Simulation summary

tetragonal MgY₂ScO in P4/mmm by HSE06 -> average volume per atom 21.0 Å^3/atom
monoclinic In₂Ga₂AsP₂Sb in P2, -2% biaxial strain in the (100) plane by PBEsol (remark: doubtful: the gap is so narrow that the bands may be crossed or inverted) -> theoretical lowest direct band-gap energy E_dir 0.040 eV
tetragonal Pt₂Si in P4/nmm by r2SCAN -> formation energy per atom -0.59 eV atom⁻¹ [experiment: Pt2Si (I4/mmm): formation enthalpy = -213 kJ/mol (298 K)]
rhombohedral AuCrSe₂ in R3m by HSE06 -> me* 0.31 mₑ
tetragonal ZrPtAg in I4mm by PBEsol -> formation energy per atom -0.67 eV atom⁻¹
monoclinic Gd2O3 in C2/m by PBEsol (remark: without LO-TO splitting) -> maximum zone-center phonon frequency (no LO-TO splitting) 578 cm⁻¹ [experiment: Gd2O3 (Ia-3): highest zone-centre phonon = 569 cm⁻¹ (powder, Raman)]
trigonal CdZn₄Te₅ in P3m1 by r2SCAN -> hole effective mass (harmonic mean over directions) 0.371 mₑ
Sr3Ga2O6 in I4/mmm by optPBE-vdW -> hole effective mass (harmonic mean over directions) 1.158 mₑ
rhombohedral InSbGeTe₄ in R3m by rVV10 -> average volume per atom 31.8 Å^3/atom
tetragonal CsRbCa₂Bi₂ in P4mm by MS0 -> average volume per atom 45.2 Å^3/atom
rhombohedral BaHfS₃ in R3̄c by r2SCAN (remark: doubtful) -> hole effective mass (harmonic mean over directions) 0.371 mₑ
monoclinic SrCaLa₂Pt₈ in C2/m by r2SCAN -> average volume per atom 22.8 Å^3/atom
SrO in P4/nmm by r2SCAN+rVV10 -> theoretical electronic band gap 4.19 eV [experiment: SrO (Fm-3m): band gap = 5.8 eV]
orthorhombic AgHg₂InTe₂Se₂ in Fmm2 by PBEsol -> theoretical electronic band gap 0.00 eV
trigonal Pd₂Sn₃ in P3̄m1, on the lattice of Pd2Ga3 by WC -> average DOS within approximately ±0.2 eV of the Fermi level 0.376 states/eV per atom
orthorhombic ZnCd₂Se₃ in I2₁2₁2₁ by PET-OMat-S (machine-learned potential) -> average volume per atom 24.7 Å^3/atom
hexagonal TiNiGa in P6̄2m, -1% biaxial strain in the (10-10) plane by MACE-MPA-0 (machine-learned potential) -> E_strained − E_unstrained 1.771 meV per atom, average in-plane stress (tensile positive) -2.075 GPa
rhombohedral Pb₃HgSTe₃ in R3m by PBE0 -> theoretical electronic band gap 1.08 eV
tetragonal Al₂Se₅ in I4/m, +1% biaxial strain in the (001) plane, other dimensions held by r2SCAN+D3(BJ)-ATM -> theoretical electronic band gap 1.91 eV
trigonal In₃Ga₃P₄Sb₂ in P3m1, +1.5% shear strain between [11-20] and [1-100] by PET-OMat-S (machine-learned potential) -> lowest zone-center optical phonon frequency (negative if imaginary) 27.17 cm⁻¹
trigonal HfNb₂S₆ in P3̄1m by LDA -> average DOS within approximately ±0.2 eV of the Fermi level 0.472 states/eV per atom
trigonal ZrSn₂S₄Se₂ in P3m1 by HSE06+D3(BJ) (remark: without LO-TO splitting) -> maximum zone-center phonon frequency (no LO-TO splitting) 365 cm⁻¹
tetragonal TaRu₂RhAl₂ in P4mm by revTPSS -> average volume per atom 14.1 Å^3/atom
CaGaAlTe4 in P4/nbm by r2SCAN -> calculated density 4.822 g cm⁻³, ⟨dNN⟩ 2.745 angstrom, unit cell dimension a 8.137 angstrom, lattice parameter c 6.732 angstrom, ⟨dNN⟩ (Ca site, 8-fold coordination) 3.430 angstrom
orthorhombic ZnGa₂O₄ in Cmcm by HSE06 -> formation energy per atom -1.71 eV atom⁻¹
monoclinic Cd₂PbO₄ in C2/m by r2SCAN+rVV10 -> me* 0.29 mₑ [experiment: Cd2PbO4 (amorphous): electron mass = 0.3 m_e]
tetragonal TaVSi₂P₂ in P4mm by PBEsol -> lowest zone-center optical phonon frequency (negative if imaginary) 122.6 cm⁻¹
tetragonal Zr₂Rh₂AsP in P4̄m2 by r2SCANh -> theoretical electronic band gap 1.89 eV
SbInSe3 in R3c by PBEsol -> calculated density 5.720 g cm⁻³, ⟨dNN⟩ 2.705 angstrom, unit cell dimension a 7.120 angstrom, lattice parameter c 18.79 angstrom, ⟨dNN⟩ (Se site, 3-fold coordination) 2.766 angstrom [experiment: SbInSe3 (α, orthorhombic): density = 6.07 g/cm³]
cubic LiHfIrGe in F4̄3m by BEEF-vdW -> C44 101.7 GPa, Hill-averaged Poisson ratio 0.304, longitudinal acoustic velocity (polycrystalline average) 4.455 km/s, transverse wave speed cT in a polycrystalline solid 2.365 km/s, Debye temperature derived from elastic moduli 316.8 K
tetragonal BeZnGe₂As₄ in I4̄2m by MS0 (remark: doubtful: it includes the strain energy of another functional's geometry) -> formation energy per atom -0.20 eV atom⁻¹
orthorhombic Fr₂SeS₂ in Cmc2₁ by r2SCAN+D3(BJ)-ATM+SOC -> average volume per atom 36.4 Å^3/atom